delafossite copper aluminum dioxide (R-3m) (at 8 GPa) was studied in PET-OMAD-S (machine-learned potential), where its arithmetic mean of the Voigt and Reuss shear moduli equals 77.45 GPa, its Young's modulus (Voigt–Reuss–Hill average) equals 207.0 GPa, its elastic stiffness coefficient c<sub>11</sub> equals 337.9 GPa, its elastic stiffness coefficient c<sub>12</sub> equals 100.1 GPa, its elastic stiffness coefficient c<sub>13</sub> equals 113.3 GPa and its elastic stiffness coefficient c<sub>33</sub> equals 650.3 GPa.

Within PBEsol, breithauptite (NiSb) (P63/mmc) (+1.5% uniaxial strain along [0001]) is found to have a V/N of 16.9 Å³/atom. Experiment gives unstrained NiSb (P63/mmc) a volume of 17.22 Å³/atom (diffraction).

Within PBE, indium mononitride (+4.5% equibiaxial strain in (0001)) is found to have a V/N of 17.2 Å³/atom. In the lab, unstrained InN (P63mc) shows a volume of 15.39 Å³/atom (diffraction).

Nb (Im-3m) was studied in PBEsol, where its ρ<sub>calc</sub> equals 8.835 g/cm3, its average distance from each atom to its closest neighbor equals 2.831 Å, its lattice parameter along the a axis equals 3.269 Å and its ⟨d⟩ from the Nb site to its 8 NNs equals 2.831 Å. Measurements on it find a density of 8.57 g/cm³ (cubic, 298 K) and a = 3.3 Å (293 K, X-ray diffraction).

B2 MgAg (Pm-3m) was studied in PBE, where its V/N equals 18.5 Å³/atom. Measurements on MgAg (Pm-3m) find a volume of 18.16 Å³/atom (diffraction).

Within PBEsol, antiperovskite Sc3AlC (Pm-3m) (on the lattice of Sc3PbC) is found to have an average distance from each atom to its closest neighbor of 2.442 Å and a ⟨d⟩ from the Al site to its 12 NNs of 3.189 Å.

Within PBE, MoVC<sub>2</sub> (R-3m) is found to have a calculated band gap of 0.00 eV.

GeSiC<sub>2</sub> (P-4m2) was studied in PBEsol, where its lattice parameter along the a axis equals 3.165 Å, its length of lattice vector c equals 4.466 Å, its ρ<sub>calc</sub> equals 4.629 g/cm3 and its average distance from each atom to its closest neighbor equals 1.919 Å.

Within PBE+D3, gallium monoarsenide is found to have a calculated smallest direct gap of 0.229 eV. Measurements on it find a band gap of 1.42 eV (cubic, direct).

MgCdSe<sub>2</sub> (P3m1) was studied in PBEsol, where its lattice parameter along the a axis equals 4.266 Å, its length of lattice vector c equals 13.81 Å, its ρ<sub>calc</sub> equals 4.497 g/cm3 and its average distance from each atom to its closest neighbor equals 2.595 Å.

beta-elemental tin (+1.6% equibiaxial strain in (001)) was studied in WC, where its product of resistivity and electron mean free path in the ab plane equals 7.863 10⁻¹⁶ Ω m², its ρ × λ parallel to the c axis equals 9.349 10⁻¹⁶ Ω m² and its mean in-plane stress σ<sub>∥</sub> (positive = tensile) equals 1.291 GPa.

Within PET-OMAD-S (machine-learned potential), Li<sub>3</sub>Au (Fm-3m) (uniaxially strained by -1.5% along [001]) is found to have a V/N of 15.0 Å³/atom. When unstrained Li3Au (Fm-3m) is measured, the volume is 15.64 Å³/atom (diffraction).